Compound & Symmetry & Case & Method & Remark & Volume [Å³/atom] & lab value \\
\hline
monoclinic O8 Sc1 Ta2 Y1 & #5 & (001) biaxial strain, ε = +0.5% & DFT-PBE & - & 12 & - \\
rhombohedral Mg1 O5 Zn4 & #160 & - & rigid-ion Morse (force field) & - & 12 & - \\
TaNbCN & P3m1 & at 7.5 GPa & PW91 & - & 11 & - \\
AlB2-type TiB2 & P6/mmm & - & DFT-PBEsol & - & 8 & volume 8.55 Å³/atom (diffraction) \\
tetragonal Ge2 Li3 & #127 & - & DFT (r2SCAN) & - & 17 & - \\
NiAgCuAl & F-43m & - & DFT-PBE & - & 14 & - \\
tetragonal Hg5 Se4 Te1 & #119 & -2% strain applied along the [001] axis & Stillinger-Weber (force field) & - & 29 & - \\
SnWO5 & Cm & +1.5% biaxial strain in the (001) plane & DFT-PBEsol & - & 13 & - \\
trigonal Ni1 Pt1 Ru2 & #156 & (0001) biaxial strain, ε = -1.5% & PET-OMAD-S (machine-learned potential) & - & 13 & - \\
trigonal As3 B1 In2 & #156 & - & DFT-PBEsol & - & 23 & - \\
cubic C1 Si7 & #215 & - & PET-OMat-S (machine-learned potential) & - & 18 & - \\
cubic Os4 P12 Pr1 & #204 & - & DFT-PBEsol & - & 15 & - \\
orthorhombic Ge1 Si1 & #51 & (100) biaxial strain, ε = -2% & GFN1-xTB (tight binding) & - & 23 & - \\
hexagonal Ge1 Ti1 W1 & #189 & P = 6 GPa & DFT (r2SCAN) & - & 15 & - \\
Y2OTe2 & P-6m2 & +2% uniaxial strain along [0001] & AM05 & - & 27 & - \\
orthorhombic Pb2 Se3 Te1 Zn2 & #42 & - & PET-OMat-S (machine-learned potential) & - & 33 & - \\
O3-NaCoO2 & R-3m & - & DFT (r2SCAN) & - & 9 & - \\
Ga4N3As & P3m1 & +1.5% uniaxial strain along [1-100] & GFN1-xTB (tight binding) & - & 16 & - \\
trigonal Se4 Sn1 Ti1 & #156 & P3m1 configuration, 50% heteroatomic pairs & rVV10 & - & 25 & - \\
tetragonal La1 Sb2 Y1 & #123 & - & PET-MAD-S 1.6 (machine-learned potential) & - & 33 & - \\
hexagonal lanthanum oxysulfide & - & (11$\bar{2}$0) biaxial strain, ε = -1.2% & PET-OMat-S (machine-learned potential) & - & 20 & unstrained La2O2S (P-3m1): volume 19.70 Å³/atom (diffraction) \\
hexagonal Cr1 N2 Zr1 & #187 & - & DFT-PBEsol & not the ground state & 12 & - \\
orthorhombic Cu3 Ni3 Sn2 & #25 & - & DFT-PBEsol & - & 13 & - \\
B2 cobalt aluminide & - & - & PET-MAD-S 1.6 (machine-learned potential) & - & 11 & - \\
orthorhombic tantalum trialuminide (TaAl$_{3}$) & #65 & - & DFT-PBEsol & - & 16 & TaAl3 (I4/mmm): volume 15.75 Å³/atom (293 K, diffraction) \\
t-zirconium dioxide & - & - & SevenNet-0 (machine-learned potential) & - & 12 & volume 11.13 Å³/atom (diffraction) \\
antiperovskite Sc$_{3}$InN & - & - & DFT-PBEsol & - & 17 & volume 17.60 Å³/atom (diffraction) \\
Ir2Se3Te & P3m1 & - & PBE+D3(BJ) & - & 21 & - \\
LaTi2RuO6 & Cm & - & SevenNet-l3i5 (machine-learned potential) & doubtful & 12 & - \\
tetragonal Nb$_{5}$Ge$_{3}$ & - & - & PET-OMat-S (machine-learned potential) & - & 17 & - \\
Sr4ZrTi3O12 & Pmmm & at 2 GPa & rigid-ion Morse (force field) & - & 13 & - \\
monoclinic B3 Co4 & #15 & +1.5% strain applied along the [010] axis & DFT-PBEsol & - & 8 & - \\